First-principles data

Calculations on anatase titanium dioxide with RPBE yield a volume of 12.0 Å³/atom. When it is measured, the volume is 11.37 Å³/atom (298 K, diffraction).
Calculations on rhombohedral ordered Sc0.5Al0.5N (space group R-3m, No. 166) with WC yield a formation energy of -1.88 eV/atom.